Calculated properties

compound & symmetry & case & expt. & method & average volume per atom [Å3/atom] \\
\hline
Ca-Au-Al compound Ca₂Au₅Al₂ & P4/mmm, tetragonal & under biaxial strain of +0.5% in the (100) plane & - & r2SCAN & 20.4 \\
ScHf₂TaC₄ (scandium hafnium tantalum carbide) & P2/m, monoclinic & - & - & PET-OMAD-S (machine-learned potential) & 11.8 \\
Sr₂Ag₂TiSe₅ (strontium silver titanium selenide) & C2/m, monoclinic & - & - & PBEsol & 23.4 \\
NaTaO3 & Pnma & at 3 GPa & NaTaO3 (Pnma) at ambient pressure: volume 11.74 Å³/atom (diffraction) & CHGNet 0.3.0 (machine-learned potential) & 12.8 \\
Sc₅In₄Ge (scandium indium germanide) & P4/mmm, tetragonal & under biaxial strain of +3% in the (110) plane & - & PET-OMat-S (machine-learned potential) & 22.5 \\
Hf2CoCu3Al2 & P3m1 & - & - & PET-OMat-S (machine-learned potential) & 15.0 \\
HgCd₂S₂Te & P3m1, trigonal & - & - & PBEsol & 27.9 \\
spinel ZnGa₂O₄ & Fd3̄m, cubic & - & - & HSE06 & 10.4 \\
Fe6Pt3PdNi2 & P4/mmm & - & - & PBEsol & 12.6 \\
NiPtSi₂ (nickel platinum silicide) & Pmc2₁, orthorhombic & - & - & HISS & 13.1 \\
TiV2Cr & Fm-3m & - & - & PBEsol & 13.1 \\
Ti-Mn-Fe compound TiMnFe₄ & F4̄3m, cubic & - & - & PET-OMat-S (machine-learned potential) & 12.4 \\